Simulation summary

## trigonal ordered In0.25Ga0.75As0.75Sb0.25 (space group P3m1, trigonal)
DFT (LDA) results
cell volume per atom: 25.1 Å³/atom

## orthorhombic EuAu (space group Cmcm, orthorhombic), +1.6% biaxial strain parallel to (001)
DFT-PBEsol results
cell volume per atom: 26.0 Å³/atom

## Cs2SiH6 (space group Fm-3m), +2% uniaxial strain along [001]
GAM results
remark: doubtful
directional harmonic mean hole mass ⟨1/mh*⟩⁻¹: 1.925 m₀

## monoclinic Sr3MoS6 (space group P21/c, monoclinic)
DFT-r2SCAN results
remark: doubtful
me*: 0.45 m₀

## trigonal PdPt6Au2In3 (space group P3m1, trigonal)
MACE-MPA-0 (machine-learned potential) results
formation enthalpy: -0.20 eV atom⁻¹

## tetragonal Fe6GaTl (space group P4/mmm, tetragonal)
optB86b-vdW results
computed band gap: 0.00 eV

## cubic Np3Tl (space group Pm-3m, cubic)
DFT (LDA) results
net spin moment: 1.79 μB per atom

## tetragonal CdGeAs2 (cadmium germanium arsenide) (space group I-42d, tetragonal), in the CdGeP2 lattice
DFT-HSE06 results
computed band gap: 1.25 eV
experiment: unstrained CdGeAs2 (I-42d): band gap = 0.57 eV

## rhombohedral GeSi5 (space group R32, rhombohedral)
GFN1-xTB (tight binding) results
VRH shear modulus G: 43.13 GPa
Hill-averaged Young's modulus: 110.1 GPa
elastic constant C11: 146.8 GPa
elastic constant C12: 53.71 GPa
elastic constant C13: 42.54 GPa
elastic constant C33: 166.0 GPa

## Ba5Sb2OS (space group P4/mmm)
PBEsol+D3(BJ) results
me*: 0.16 m₀

## trigonal Cr2Fe (space group P-3m1, trigonal)
DFT-r2SCAN results
cell volume per atom: 11.3 Å³/atom

## Zn4Sn2Te3Se3 (space group C2/m)
DFT-r2SCAN results
D_calc: 5.759 g/cc
mean NN distance: 2.672 Å
length of lattice vector a: 21.21 Å
lattice parameter b: 4.097 Å
unit-cell parameter c: 7.602 Å
β angle of the conventional unit cell: 102.5 °

## LaY2Co2B2C3 (space group I4/mmm)
OFR2 results
N(E) within ~0.2 eV of EF: 0.637 states/eV per atom
spin polarization P close to the Fermi level: -41.24 %
max. atomic spin moment ms: 0.560 μ_B

## rhombohedral NaScAg2Cl6 (space group R3, rhombohedral), pressure: 1.5 GPa
DFT-HSE06 results
length of lattice vector a: 6.751 Å
unit-cell parameter c: 17.83 Å
D_calc: 3.514 g/cc
mean NN distance: 2.533 Å
shortest bond length from Sc to its first coordination sphere: 2.482 Å
longest Sc–neighbour distance in the first coordination sphere: 2.491 Å

## NbPtAg3Pd (space group Pm), Amm2 order
DFT-HSE06 results
N(E) within ~0.4 eV of EF: 0.445 states/eV per atom

## orthorhombic K2SiAsP (space group Ima2, orthorhombic), [001] axis strained uniaxially by -1.6%
MACE-MPA-0 (machine-learned potential) results
ΔE vs. the undeformed cell: 0.742 meV/atom
uniaxial normal stress (compression negative): -0.518 GPa

## trigonal Ca3Ga3Si2SbO14 (space group P321, trigonal), -1.5% biaxial strain parallel to (0001)
DFT-PBEsol results
ΔE vs. the undeformed cell: 3.540 meV/atom
average of the two in-plane principal stresses (tension taken as positive): -2.869 GPa

## rhombohedral PdNi3GeSi3 (space group R3, rhombohedral), [11-20] axis strained uniaxially by +2%
DFT-PBEsol results
N(E) within ~0.2 eV of EF: 0.353 states/eV per atom
ΔE vs. the undeformed cell: 1.442 meV/atom
uniaxial normal stress (compression negative): 1.877 GPa

## cubic Sn3NbN (space group Pm-3m, cubic)
revTPSS results
N(E) within ~0.2 eV of EF: 0.660 states/eV per atom

## tetragonal TaSiC2 (space group P-4m2, tetragonal)
vdW-DF2 results
formation enthalpy: 0.11 eV atom⁻¹

## V2MnPd9 (space group P4/mmm), on the lattice of Nb2MnPd9
DFT-r2SCAN results
elastic constant C13: 114.2 GPa
elastic constant C33: 191.0 GPa
elastic constant C44: 87.90 GPa
max. atomic spin moment ms: 4.377 μ_B
Poisson's ratio from the Hill-averaged bulk and shear moduli: 0.304
isotropic aggregate VP: 4.694 km s⁻¹

## PtPdSi (space group P4/nmm)
PET-OMAD-S (machine-learned potential) results
structural energy difference relative to the Pnma form: 83.83 meV/atom

## tetragonal ordered Ba0.25Ca0.75MgPH (space group I4mm, tetragonal)
DFT-r2SCAN results
bulk modulus B0: 46 GPa

## hexagonal CsIBr2 (cesium dibromoiodide) (space group P63/mmc, hexagonal)
PET-MAD-S 1.6+D3(BJ) (machine-learned potential) results
remark: doubtful: it relaxed to a cell whose proportions differ from the given one's by over 8%; without LO-TO splitting
maximum zone-center phonon frequency (no LO-TO splitting): 209 cm-1

## Mn4FePtCo4 (space group P4mm)
MACE-MPA-0 (machine-learned potential) results
VRH shear modulus G: 77.67 GPa
Hill-averaged Young's modulus: 199.7 GPa
elastic constant C11: 221.9 GPa
elastic constant C12: 101.5 GPa
elastic constant C13: 140.9 GPa
elastic constant C33: 187.8 GPa

## C4H10Br2AuN10 (space group P-1)
HSE06+D3(BJ) results
remark: doubtful: the cells may be in different spin or electronic states, so their differences needn't come from the stated change
computed band gap: 0.00 eV

## tetragonal YCdAsO (space group P4/nmm, tetragonal), in the YZnAsO lattice
DFT-r2SCAN results
elastic constant C33: 152.3 GPa
elastic constant C44: 44.22 GPa
Poisson's ratio from the Hill-averaged bulk and shear moduli: 0.297
isotropic aggregate VP: 5.183 km s⁻¹
transverse wave speed cT in a polycrystalline solid: 2.782 km s⁻¹
Debye temperature from elastic wave velocities: 358.1 K

## TiW2Al2 (space group P4/mbm)
DFT-HSE06 results
computed band gap: 0.00 eV

## BiInS3 (space group Cmc21)
TASK results
directional harmonic mean hole mass ⟨1/mh*⟩⁻¹: 0.848 m₀
median photon energy hν for optical transitions: 5.305 eV

## tetragonal Ca2AsH (space group P4/nmm, tetragonal)
PET-OMat-S (machine-learned potential) results
VRH shear modulus G: 33.64 GPa
Hill-averaged Young's modulus: 81.49 GPa
elastic constant C11: 79.39 GPa
elastic constant C12: 34.03 GPa
elastic constant C13: 17.32 GPa
elastic constant C33: 131.2 GPa

## rhombohedral Bi2RuAlO6 (space group R-3, rhombohedral), +0.5% biaxial strain parallel to (0001)
revTPSS results
N(E) within ~0.2 eV of EF: 0.423 states/eV per atom
spin polarization P close to the Fermi level: -95.95 %
max. atomic spin moment ms: 0.723 μ_B

## Ba2BiTaO6 (space group Pmm2), -2% uniaxial strain along [010]
DFT-PBEsol results
computed minimum direct energy gap: 2.326 eV
experiment: Ba2BiTaO6 (R-3): band gap = 3.2 eV (film, 40 nm, optical absorption)